Simulation summary

Within PBEsol, In4GaAs5 in R3m (at 2 GPa) is found to have a volume of 26.3 Å3/atom. TaLi5O5 in C2/m was studied in PBE (remark: doubtful), where its CBM effective mass equals 0.95 mₑ. ordered MgSn0.5Ge0.5O3 in R3 was studied in PET-OMat-S (machine-learned potential), where its volume equals 10.7 Å3/atom. Within LDA, ordered PbZr0.5Ti0.5O3 in P4mm is found to have a CBM effective mass of 0.80 mₑ. When FeAs2 (Pnnm) is measured, the volume is 15.23 Å³/atom (diffraction). Within r²SCAN, loellingite iron diarsenide is found to have a volume of 15.0 Å3/atom. Experiment gives AlAs (F-43m) a volume of 22.67 Å³/atom (diffraction). aluminum arsenide (AlAs) was studied in GFN1-xTB (tight binding), where its volume equals 21.7 Å3/atom. Within GFN1-xTB (tight binding), ordered Hf0.25Zr0.25Ti0.5Se2 in Pmm2 (under +5.4% shear between [100] and [010]) (remark: doubtful: it relaxed to a cell whose proportions differ from the given one's by over 8%) is found to have an E_strain of 4.720 meV atom⁻¹ and a tangential stress of 1.186 GPa. LuSi2TaO8 in I-4m2 was studied in SevenNet-l3i5 (machine-learned potential), where its volume equals 11.0 Å3/atom. Within WC, PtZrGe2 in Pmn2_1 (under +4.5% shear between [010] and [100]) is found to have a DOS near E_F (about ±0.2 eV) of 0.408 states/eV per atom. Within rigid-ion Morse (force field), hexagonal barium titanate is found to have a lowest Γ-point phonon frequency excluding acoustic modes (imaginary reported as negative) of 69.04 cm-1. Within CHGNet 0.3.0 (machine-learned potential), Au2Mn in I4/mmm (P = 15 GPa) is found to have a volume of 15.5 Å3/atom. When unstrained Cd0.5Zn0.5Se (alloy, F-43m) is measured, the band gap is 2.1 eV (experimental value quoted from Adachi's 2009 compilation). Within HSE06@PBE, ordered Cd0.5Zn0.5Se in P3m1 (-3% uniaxial deformation along [1-100]) is found to have a computed E_g (direct) of 1.538 eV.